Calculations on Sn [Pm-3m] with DFT (PBEsol) yield a density of 7.064 g/cm³, a mean distance to the nearest neighbour of 3.033 Å, a lattice constant a of 3.033 Å and a mean distance from the Sn site to its 6 nearest neighbours of 3.033 Å. Experiment gives Sn (β (white), I41/amd) a density of 7290 kg/m³ (293 K). Calculations on VSeS [Pm] (alternating spin-up and spin-down (001) planes) with rev-vdW-DF2 yield a density of 4.943 g/cm³ and a mean distance to the nearest neighbour of 2.380 Å. With DFT (PBEsol), we obtain for Fe4Ni2GaPb [P-4m2] a density of 10.24 g/cm³, a mean distance to the nearest neighbour of 2.495 Å, a lattice constant a of 3.949 Å, a lattice constant c of 6.421 Å and a mean distance from the Pb site to its 14 nearest neighbours of 2.766 Å. With r2SCAN meta-GGA, we obtain for W2GaC [R-3m] a density of 14.23 g/cm³, a mean distance to the nearest neighbour of 2.307 Å, a lattice constant a of 2.909 Å, a lattice constant c of 21.46 Å and a mean distance from the W site to its 3 nearest neighbours of 2.141 Å. With DFT (PBEsol), we obtain for LaY2Zn6Al6 [Fmmm] a density of 5.261 g/cm³, a mean distance to the nearest neighbour of 2.599 Å, a lattice constant a of 5.805 Å, a lattice constant b of 10.85 Å, a lattice constant c of 17.46 Å and a mean distance from the La site to its 16 nearest neighbours of 3.285 Å. With DFT (PBEsol), we obtain for PbPtO4 [P2/m] a density of 10.45 g/cm³, a mean distance to the nearest neighbour of 2.026 Å, a lattice constant a of 4.759 Å, a lattice constant b of 3.268 Å, a lattice constant c of 4.765 Å and a β of the conventional cell of 91.64 °. With r2SCAN meta-GGA, we obtain for TiMo4Co [C2/m] a density of 9.042 g/cm³, a mean distance to the nearest neighbour of 2.645 Å, a lattice constant a of 9.629 Å, a lattice constant b of 3.148 Å, a lattice constant c of 6.228 Å and a β of the conventional cell of 107.4 °. Calculations on Nb4W5 [C2/m] with r2SCAN meta-GGA yield a density of 14.23 g/cm³, a mean distance to the nearest neighbour of 2.757 Å, a lattice constant a of 9.712 Å, a lattice constant b of 4.550 Å, a lattice constant c of 8.359 Å and a β of the conventional cell of 125.4 °. Calculations on Ti2WC2 [P4/mbm] with DFT (PBEsol) (remark: doubtful) yield a density of 9.748 g/cm³, a mean distance to the nearest neighbour of 2.087 Å, a lattice constant a of 5.723 Å, a lattice constant c of 3.158 Å and a mean distance from the C site to its first shell of neighbours of 1.763 Å. With DFT (PBEsol), we obtain for CoV3Ge2 [P3m1] a density of 7.804 g/cm³, a mean distance to the nearest neighbour of 2.457 Å, a lattice constant a of 4.178 Å, a lattice constant c of 10.05 Å and a mean distance from the V site to its first shell of neighbours of 2.669 Å. Calculations on B7As3Bi4 [R3m] with r2SCAN meta-GGA yield a density of 7.654 g/cm³, a mean distance to the nearest neighbour of 2.189 Å, a lattice constant a of 3.679 Å, a lattice constant c of 63.11 Å and a mean distance from the B site to its 4 nearest neighbours of 2.255 Å. Calculations on CsTaCl6 [R-3] with DFT (PBEsol) yield a density of 3.444 g/cm³, a mean distance to the nearest neighbour of 2.509 Å, a lattice constant a of 6.852 Å, a lattice constant c of 18.73 Å and a mean distance from the Cl site to its first shell of neighbours of 2.354 Å. With r2SCAN meta-GGA, we obtain for V3Mo3Ge2 [Pmm2] a density of 8.572 g/cm³, a mean distance to the nearest neighbour of 2.479 Å, a lattice constant a of 4.794 Å, a lattice constant b of 4.908 Å, a lattice constant c of 4.824 Å and a mean distance from the Mo site to its 14 nearest neighbours of 2.813 Å. With r2SCAN meta-GGA, we obtain for In2NP [P3m1] (P3m1 ordering, 12% unlike pairs) a density of 5.623 g/cm³, a mean distance to the nearest neighbour of 2.306 Å, a lattice constant a of 3.863 Å and a lattice constant c of 25.10 Å. Calculations on MgMnRh2 [Fm-3m] with r2SCAN meta-GGA (remark: not the ground state) yield a density of 8.282 g/cm³, a mean distance to the nearest neighbour of 2.648 Å, a lattice constant a of 6.114 Å and a mean distance from the Mn site to its 8 nearest neighbours of 2.648 Å. With r2SCAN meta-GGA, we obtain for Nb4W2CoNi [R-3m] a density of 11.21 g/cm³, a mean distance to the nearest neighbour of 2.733 Å, a lattice constant a of 4.480 Å, a lattice constant c of 21.92 Å and a mean distance from the Ni site to its 8 nearest neighbours of 2.750 Å. With r2SCAN meta-GGA, we obtain for MoRuIrO6 [P-3m1] (P-3m1 order with 33% unlike pairs) (remark: not the ground state) a density of 9.185 g/cm³, a mean distance to the nearest neighbour of 2.085 Å, a lattice constant a of 3.488 Å and a lattice constant c of 16.65 Å. Calculations on Ge5SnS5Se [P3m1] ((10-10) biaxial strain, ε = -4.5%) with DFT (PBEsol) (remark: doubtful: the cells may differ in a second way, such as a distortion that only some of them made, so their differences needn't come from the stated change) yield a density of 5.043 g/cm³, a mean distance to the nearest neighbour of 2.530 Å, a shortest distance from Sn to its first shell of neighbours of 2.694 Å, a longest distance from Sn to its first shell of neighbours of 2.843 Å and a strain normal to the (10-10) plane of 6.420 %. With DFT (PBEsol), we obtain for MnCo2Pt9 [P4/mmm] a density of 18.76 g/cm³, a mean distance to the nearest neighbour of 2.706 Å, a lattice constant a of 3.842 Å, a lattice constant c of 11.56 Å and a mean distance from the Pt site to its 12 nearest neighbours of 2.720 Å. With r2SCAN meta-GGA, we obtain for tungsten dinitride (WN2) [R-3m] (remark: doubtful) a density of 12.01 g/cm³. In the lab, WN2 (phase not stated) shows a density of 7.7 g/cm³ (298 K). With DFT (PBEsol), we obtain for AgCr4MnSe8 [F-43m] (-2.4% biaxial strain in the (001) plane) a density of 5.864 g/cm³, a mean distance to the nearest neighbour of 2.455 Å, a shortest distance from Ag to its first shell of neighbours of 2.501 Å, a longest distance from Ag to its first shell of neighbours of 2.501 Å and a strain normal to the (001) plane of 3.127 %. Calculations on Ca5In4Sn [P4/mmm] with r2SCAN meta-GGA yield a density of 4.566 g/cm³ and a mean distance to the nearest neighbour of 3.310 Å. Calculations on EuNiGe3 [I4mm] with DFT (PBEsol) yield a density of 7.970 g/cm³, a mean distance to the nearest neighbour of 2.480 Å, a lattice constant a of 4.288 Å, a lattice constant c of 9.711 Å and a mean distance from the Ni site to its 5 nearest neighbours of 2.335 Å. As measured, it has a = 4.338, c = 9.895 Å (powder X-ray diffraction). Calculations on Sn5Zn2Se3Te4 [Imm2] with DFT (PBEsol) yield a density of 6.529 g/cm³, a mean distance to the nearest neighbour of 2.892 Å, a lattice constant a of 4.170 Å, a lattice constant b of 6.079 Å, a lattice constant c of 29.53 Å and a mean distance from the Sn site to its 6 nearest neighbours of 3.051 Å. With r2SCAN meta-GGA, we obtain for SrPd2In [R-3m] a density of 7.152 g/cm³, a mean distance to the nearest neighbour of 2.810 Å, a lattice constant a of 4.636 Å, a lattice constant c of 15.54 Å and a shortest distance from Pd to another atom of 2.721 Å. Calculations on Mn3Co4Pb [P4/mmm] with r2SCAN meta-GGA yield a density of 9.764 g/cm³, a mean distance to the nearest neighbour of 2.515 Å, a lattice constant a of 5.866 Å, a lattice constant c of 3.004 Å and a mean distance from the Pb site to its 8 nearest neighbours of 2.656 Å. Calculations on WMo2CrC4 [Imm2] (Imm2 order with 44% unlike pairs) with r2SCAN meta-GGA yield a density of 9.950 g/cm³, a mean distance to the nearest neighbour of 2.136 Å, a lattice constant a of 5.557 Å, a lattice constant b of 5.757 Å and a lattice constant c of 9.928 Å. Calculations on Zr2WAu [P4/mmm] with r2SCAN meta-GGA yield a density of 12.11 g/cm³, a mean distance to the nearest neighbour of 2.901 Å, a lattice constant a of 3.403 Å, a lattice constant c of 6.670 Å and a mean distance from the W site to its 8 nearest neighbours of 2.873 Å. Calculations on GdAu6Si2 [P4/mmm] with DFT (PBEsol) yield a density of 14.59 g/cm³, a mean distance to the nearest neighbour of 2.613 Å, a lattice constant a of 4.238 Å, a lattice constant c of 8.842 Å and a mean distance from the Gd site to its 16 nearest neighbours of 3.213 Å. Calculations on VZn [P4/nmm] with DFT (PBEsol) yield a density of 7.309 g/cm³, a mean distance to the nearest neighbour of 2.533 Å, a lattice constant a of 2.533 Å, a lattice constant c of 8.241 Å and a mean distance from the Zn site to its 12 nearest neighbours of 2.655 Å. With r2SCAN meta-GGA, we obtain for Ti4InGaC2 [R-3m] a density of 5.803 g/cm³, a mean distance to the nearest neighbour of 2.316 Å, a lattice constant a of 3.101 Å, a lattice constant c of 41.24 Å and a mean distance from the Ti site to its 3 nearest neighbours of 2.116 Å. Calculations on BaHfAs2O8 [P-3m1] with r2SCAN meta-GGA yield a density of 5.075 g/cm³, a mean distance to the nearest neighbour of 1.813 Å, a lattice constant a of 5.489 Å and a mean distance from the As site to its 4 nearest neighbours of 1.686 Å.